Q: What does PBEsol give for NbTiO4 (Pmn21)?
A: The average volume per atom is 11 Å³ per atom.

Q: What does PBEsol give for hexagonal ordered Sn0.5Si0.5C (No. 186)?
A: The average volume per atom is 13 Å³ per atom.

Task: estimate the PBEsol result for tetragonal ordered Ba0.5Sr0.5NbO3 (No. 123) (at 10 GPa).
Answer: average volume per atom 13 Å³ per atom

Task: estimate the r²SCAN+rVV10 result for rhombohedral Sb3AsSe3 (No. 160).
Answer: average volume per atom 31 Å³ per atom

Task: estimate the optB88-vdW result for monoclinic PtTaS4 (No. 12) (at 1 GPa).
Answer: average volume per atom 20 Å³ per atom

Task: estimate the PBEsol result for Al5InSb6 (P31m).
Answer: average volume per atom 30 Å³ per atom

Task: estimate the MACE-MPA-0 (machine-learned potential) result for monoclinic ordered CdW0.5Mo0.5O4 (No. 3) (uniaxially strained by +2.4% along [001]).
Answer: average volume per atom 13 Å³ per atom

Task: estimate the RPBE result for orthorhombic Al8CuAg3 (No. 21).
Answer: average volume per atom 18 Å³ per atom

Task: estimate the PBE result for rhombohedral PtGeSeTe (No. 160).
Answer: average volume per atom 22 Å³ per atom

Q: What does rev-vdW-DF2 give for GeBiSbTe4 (R3m)?
A: The average volume per atom is 31 Å³ per atom.

When unstrained TiO2 (P42/mnm) is measured, the volume is 10.41 Å³/atom (diffraction).
Q: What does Buckingham (force field) give for rutile TiO2 (P42/mnm) (+1.5% biaxial strain in the (001) plane)?
A: The average volume per atom is 10 Å³ per atom.

Q: What does PBEsol give for monoclinic ordered GeS0.5Te0.5 (No. 8)?
A: The average volume per atom is 23 Å³ per atom.

Task: estimate the PBE+U result for triclinic Ni5Mn2Ca2F18 (No. 2).
Answer: average volume per atom 13 Å³ per atom

Task: estimate the SevenNet-0 (machine-learned potential) result for tetragonal Ti2HfPb3O9 (No. 99).
Answer: average volume per atom 14 Å³ per atom

Task: estimate the PBE result for EuFe2PAs (I4mm) (-2.4% uniaxial strain along [100]).
Answer: average volume per atom 16 Å³ per atom

Task: estimate the PBE result for monoclinic Pd2TiTaSi4 (No. 6) (at 10 GPa).
Answer: average volume per atom 14 Å³ per atom

Task: estimate the PBE+U result for KFeVO4 (Cmcm).
Answer: average volume per atom 14 Å³ per atom

Task: estimate the PBEsol result for K2BaSnO4 (C2/m) (+2.4% biaxial strain in the (100) plane).
Answer: average volume per atom 18 Å³ per atom

As measured, AlF3 (R-3c) has a volume of 10.90 Å³/atom (diffraction).
Task: estimate the PET-MAD-S 1.6+D3(BJ) (machine-learned potential) result for alpha-AlF3 (R-3c).
Answer: average volume per atom 10 Å³ per atom

Q: What does PBEsol give for rhombohedral IrRu3 (No. 166)?
A: The average volume per atom is 14 Å³ per atom.

Task: estimate the PBEsol result for trigonal Hf3CaBa2O9 (No. 164).
Answer: average volume per atom 14 Å³ per atom

In the lab, unstrained ZrGeTe4 (Cmc21) shows a volume of 29.04 Å³/atom (150 K, diffraction).
Task: estimate the PBE+D3(BJ) result for orthorhombic ZrGeTe4 (No. 36) (uniaxially strained by -3.6% along [001]).
Answer: average volume per atom 28 Å³ per atom

Q: What does PBEsol+D3(BJ) give for rhombohedral NaIF2 (No. 166)?
A: The average volume per atom is 21 Å³ per atom.

Task: estimate the PBEsol result for rhombohedral Sn2In2AuSb (No. 160) (+2.4% (0001) biaxial strain).
Answer: average volume per atom 27 Å³ per atom